DFT results

- CaWS₄ in No. 88: vdW-DF2 energy of formation -1.34 eV per atom
- Cs₄TeHI in No. 107: PBEsol energy of formation -0.98 eV per atom
- Mn₄Zn₃GaPb₄ in No. 38: HSE06 (remark: not the ground state) volume 21.3 Å³ per atom
- TiSi2C3 in P3m1, at 5 GPa: PET-OMAD-S (machine-learned potential) volume 10.9 Å³ per atom
- CuGaSe₂ in No. 115: HSE06 calculated band gap 0.98 eV [experimental value: CuGaSe2 (I-42d): band gap = 1.7 eV (experimental value quoted from Samanta)]
- YScCu2Te4 in P2/m: AM05 (remark: doubtful: it includes the strain energy of another functional's geometry) energy of formation -0.80 eV per atom
- Rh₂CuGa in No. 225: r2SCAN electron-phonon coupling constant λ 0.232, electrons' mean free path at 300 K 13.16 nm
- Th₂N₂Se in No. 164: PBEsol+SOC volume 19.7 Å³ per atom
- CsCl-type CoSi in No. 221: LDA density of states within about 0.2 eV of the Fermi level 1.019 states/eV per atom, mean Fermi velocity 2.564 10⁵ m/s, spin polarisation near the Fermi level -21.28 %, largest spin moment on one atom 0.157 μB, energy relative to the P213 structure 216.5 meV/atom
- ordered KMg₀.₅Zn₀.₅F₃ in No. 225: LDA mean electron mass 0.51 electron masses
- TiWP in No. 59: MACE-MPA-0 (machine-learned potential) energy of formation -0.64 eV per atom
- ordered In₀.₈Al₀.₂As in No. 160: r2SCAN lattice constant a 4.258 Å, lattice constant c 52.18 Å, density 5.234 g/cm³, mean distance to the nearest neighbour 2.583 Å
- gamma-InSe, at 4 GPa: MGGAC calculated band gap 1.45 eV [experimental value: InSe (rhombohedral, R3m) at ambient pressure: band gap = 1.32 eV (indirect)]
- B5P2AsBi2 in C2: LC-ωPBE calculated smallest direct gap 6.287 eV
- AgAlS2 in R-3m: SCAN calculated smallest direct gap 2.573 eV [experimental value: AgAlS2 (I-42d): band gap = 3.13 eV (single crystal, room-temperature gap)]
- Sr3Fe2O5 in Immm, at 6 GPa: r2SCAN lattice constant a 3.448 Å, lattice constant b 3.872 Å, lattice constant c 20.34 Å, density 5.560 g/cm³, mean distance to the nearest neighbour 2.113 Å, shortest distance from Fe to its first shell of neighbours 1.936 Å [experimental value: Sr3Fe2O5 (Immm): a = 3.517, b = 3.954, c = 20.917 Å (synchrotron powder X-ray diffraction, on the paper's own axes)]
- ordered Rb₀.₅Na₀.₅LiSe in No. 99, on the lattice of RbNaLi2S2: DD-PBE0 calculated smallest direct gap 3.697 eV
- Li₂SiSe₃ in No. 44: r2SCAN mean electron mass 0.40 electron masses
- ordered BiSBr₀.₅Cl₀.₅ in No. 25: HSE06+D3 volume 30.1 Å³ per atom
- TaV₂Ga in No. 123: r2SCAN+rVV10 density of states within about 0.2 eV of the Fermi level 0.723 states/eV per atom, mean Fermi velocity 2.669 10⁵ m/s
- Sc₃In₂Al in No. 123: MACE-MPA-0 (machine-learned potential) bulk modulus 65 GPa
- ordered GaP₀.₂As₀.₈ in No. 119, +0.8% biaxial strain in the (001) plane: r2SCAN volume 22.4 Å³ per atom
- antiperovskite La₃AlC: r2SCAN lowest optical phonon at the zone centre (negative if imaginary) -257.2 cm⁻¹
- MgAl₄As₄Se in No. 160: LDA mean electron mass 0.34 electron masses